First-principles data

* Ta4AlC3 in P63/mmc: PBE0 cell length a 3.081 Å, lattice parameter c 24.552 Å; vs experiment: a = 3.087, c = 23.7 Å (β (413 MAX phase))
* orthorhombic SrPbO$_3$ in Pnma: revPBE cell length a 6.145 Å, length of lattice vector b 8.537 Å, lattice parameter c 5.994 Å; vs experiment: a = 5.952 Å (14 K, powder XRD, on the paper's own axes)